Computed values

Formula; Space group; System; Theory; Volume [Å3/atom]; expt.
In3Ga2AlSb6; P3m1; P3m1 order with 0% unlike pairs; MACE-MPA-0 (machine-learned potential); 32.9; -
E-phase TiNiSi; -; uniaxial strain ∥ [010]: -1.5%; PBE; 13.1; unstrained TiNiSi (Pnma): volume 13.19 Å³/atom (diffraction)